First-principles data

r²SCAN predicts that Ta6RhAu (space group Pm-3) has a magnetic moment of 0.00 μB/atom.

HSE06+D3 predicts that Cs2NbSeBr5 (space group I4mm) has a calculated minimum direct band gap of 2.26 eV, a calculated Eg^SOC of 2.11 eV, a crystallographic density Dx of 4.73 g/cm^3 and an energy relative to competing phases of 29 meV/atom.

In experiments on TaS2 (P-3m1), the work function is 5.2 eV. rev-vdW-DF2 gives 1T-tantalum disulfide(0001) surface an E_vac − EF of 5.33 eV.

r²SCAN+rVV10 gives SnGa2Te(116) surface (space group I-42d) a surface energy σ of 0.65 J m⁻².

r²SCAN+U predicts that Co10Ge3O16 (space group R-3m) has a magnetic moment of 0.41 μB/atom.

r²SCAN predicts that ZnCu2SiTe2Se2 (space group C2) has a magnetic moment of 0.00 μB/atom.

r²SCAN predicts that the (111) surface of Y2NiGaGe5 (space group Amm2) (no spin) has a surface energy σ of 1.08 J m⁻².

HSE06+TS (on r²SCAN+D4's structures) predicts that trigonal hafnium molybdate (space group P-31c) (scheme: MBD-FI, parts: layers) has an exfoliation energy from HSE06 with the Tkatchenko–Scheffler correction of 38.7 meV/Å².

r²SCAN predicts that the (100) surface of TaAl (space group Cmmm) has an E_vac − EF of 4.17 eV.

r²SCAN gives the (21-31) surface of Fe8Al (space group R-3) a surface energy σ of 2.50 J m⁻².

r²SCAN gives Cu4YGe2 (space group P42/mnm) a heat of formation of -0.36 eV/atom.

r²SCAN gives HfMnGe (space group P-62m) an average formation energy E_f for a vacancy set of 2.13 eV.

r²SCAN+U+rVV10 gives calcium ferrite (CaFe2O4) a volume per atom of 10.6 A^3/atom.

HSE06 gives Ga8As7P (space group F-43m) a heat of formation of -0.46 eV/atom.

r²SCAN gives half-Heusler RuZrSb a crystallographic density Dx of 8.29 g/cm^3, an energy relative to competing phases of 60 meV/atom, a crystal binding energy relative to isolated atoms of 5.51 eV/atom and a density of states at the Fermi level of 1.32 per eV per atom.

r²SCAN+rVV10 predicts that Al2Ge2O7(11-1) surface (space group C2/c) has an E_vac − E_CBM (semilocal DFT) of 4.04 eV and a depth of the valence band maximum below the vacuum level in semilocal DFT of 8.49 eV.

r²SCAN predicts that zinc monoarsenide (ZnAs) (space group Pbca) (remark: with most of the surface rearranged) has a particle elongation (Gibbs–Wulff construction) of 1.08, an ECS flatness of 1.06, a percentage of total facet area from the dominant form in the equilibrium morphology of 60 %, a ⟨γ⟩_Wulff of 0.546 J m⁻², a formation energy of a 5 nm nanoparticle of -0.112 eV/atom and a Wulff shape sphericity Ψ of 0.92.

the study of a defect (r²SCAN, against HSE06's band edges) predicts that interstitial Be in orthorhombic scandium molybdate has a defect formation energy for a midgap Fermi level, minimized over the allowed atomic chemical potentials of 0.09 eV and a midgap interstitial formation energy E_form relative to the elemental phase of -3.51 eV.

HSE06 predicts that AlGaSb2 (space group P-4m2) has a volume per atom of 29.1 A^3/atom.

HSE06 gives K2Te5 (space group C2/m) a calculated energy band gap of 0.73 eV.

r²SCAN+rVV10 gives bismuth cobaltite (BiCoO3) (space group Pnma) a volume per atom of 10.8 A^3/atom.

r²SCAN+D4 gives ZrGa2I6(10-17) surface (space group R-3) a surface energy σ of 0.12 J m⁻².

r²SCAN+rVV10 predicts that Sn4SI6 (space group C2/m) has a magnetic moment of 0.00 μB/atom.

r²SCANh gives AlAg8As7Se16 (space group P-1) (spin polarisation off) a heat of formation of -0.17 eV/atom.

r²SCAN predicts that Fe4MnVSi2 (space group R-3m) has a crystallographic density Dx of 7.41 g/cm^3, an energy relative to competing phases of 40 meV/atom, a crystal binding energy relative to isolated atoms of 4.76 eV/atom and a density of states at the Fermi level of 0.33 per eV per atom.

HSE06 gives magnesium orthotellurate (Mg3TeO6) (space group R-3) a calculated minimum direct band gap of 5.42 eV.

r²SCAN gives Ta3Y7O18 (space group P-1) a volume per atom of 12.8 A^3/atom.

r²SCAN gives YAsTe (space group Pnma) (no spin) a heat of formation of -1.36 eV/atom.

r²SCAN gives Al6Zr5 (space group Cmmm) a G of 78 GPa and an E-modulus of 191 GPa.

r²SCAN gives C15 Pt2La a G of 65 GPa and an E-modulus of 170 GPa.

r²SCAN predicts that HgMg2S3(110) surface (space group Cmc21) has an IP of 6.57 eV.

r²SCAN+rVV10 gives ScCuSe2(001) surface (space group C2/m) a surface energy σ of 0.42 J m⁻².